Q: What does GFN1-xTB (tight binding) give for lonsdaleite (carbon) (remark: without LO-TO splitting)?
A: The top optical phonon is 1330 cm⁻¹.
When C (diamond, Fd-3m) is measured, the highest zone-centre phonon is 1332 cm⁻¹ (single crystal, Raman).

Task: estimate the DFT (PBE) result for rock-salt lanthanum monophosphide (Fm-3m, cubic) ((001) biaxial strain, ε = +1.2%) (remark: without LO-TO splitting).
Answer: top optical phonon 167 cm⁻¹

Q: What does PET-MAD-S 1.6 (machine-learned potential) give for cubic argentous oxide (Pn-3m, cubic) (remark: without LO-TO splitting)?
A: The top optical phonon is 542 cm⁻¹.
Experimentally, it has a highest zone-centre phonon of 540 cm⁻¹ (powder, 300 K, far-infrared absorption).

Task: estimate the DFT (PBEsol) result for rock-salt zirconium mononitride (Fm-3m, cubic) (remark: without LO-TO splitting).
Answer: top optical phonon 503 cm⁻¹

Q: What does MACE-MPA-0 (machine-learned potential) give for cubic perovskite BZO ((001) biaxial strain, ε = +1.5%) (remark: without LO-TO splitting)?
A: The top optical phonon is 487 cm⁻¹.
When unstrained BaZrO3 (cubic perovskite, Pm-3m) is measured, the highest zone-centre phonon is 516 cm⁻¹ (single crystal, infrared reflectivity with Kramers-Kronig analysis).

Task: estimate the r2SCAN meta-GGA result for TaWAs2 (Pmm2) (-1.2% biaxial strain in the (100) plane) (remark: without LO-TO splitting).
Answer: top optical phonon 281 cm⁻¹

Task: estimate the GFN1-xTB (tight binding) result for TiMoS4 (Pm, monoclinic) (remark: without LO-TO splitting).
Answer: top optical phonon 368 cm⁻¹

Q: What does PET-OMat-S (machine-learned potential) give for Ta3NbN4O4 (Cm, monoclinic) (remark: without LO-TO splitting)?
A: The top optical phonon is 924 cm⁻¹.

Q: What does PET-OMAD-S (machine-learned potential) give for bismuth monotelluride (Fm-3m, cubic) (remark: without LO-TO splitting)?
A: The top optical phonon is 108 cm⁻¹.
In experiments on BiTe (P-3m1), the highest zone-centre phonon is 128 cm⁻¹ (film, Raman at room temperature).

Q: What does PBEsol+D3(BJ) give for Cd2AsBr (P3m1, trigonal) (remark: without LO-TO splitting)?
A: The top optical phonon is 208 cm⁻¹.

Q: What does SevenNet-0 (machine-learned potential) give for MnFePtNi9 (P4mm, tetragonal) (remark: without LO-TO splitting)?
A: The top optical phonon is 272 cm⁻¹.

Task: estimate the DFT (PBE) result for HgZnTe2 (P3m1, trigonal) (remark: without LO-TO splitting).
Answer: top optical phonon 161 cm⁻¹

Q: What does r2SCAN meta-GGA give for rutile GeO2 (P42/mnm) (+1% biaxial strain in the (001) plane) (remark: without LO-TO splitting)?
A: The top optical phonon is 832 cm⁻¹.
Experimentally, unstrained GeO2 (rutile-type, P42/mnm) has a highest zone-centre phonon of 873 cm⁻¹ (300 K, micro-Raman spectroscopy).

Q: What does DFT (PBEsol) give for AlNO4 (P3121, trigonal) (remark: without LO-TO splitting)?
A: The top optical phonon is 1046 cm⁻¹.

Q: What does GFN1-xTB (tight binding) give for a sheet of ZrSe2 (+2.4% uniaxial strain along a shortest lattice vector, other dimensions held) (remark: without LO-TO splitting)?
A: The top optical phonon is 200 cm⁻¹.

Q: What does MACE-MPA-0 (machine-learned potential) give for 2H-gallium(III) arsenide ((10-10) biaxial strain, ε = +2%) (remark: without LO-TO splitting)?
A: The top optical phonon is 239 cm⁻¹.
In experiments on GaAs (P63mc), the highest zone-centre phonon is 267 cm⁻¹ (nanostructure, Raman scattering at room temperature).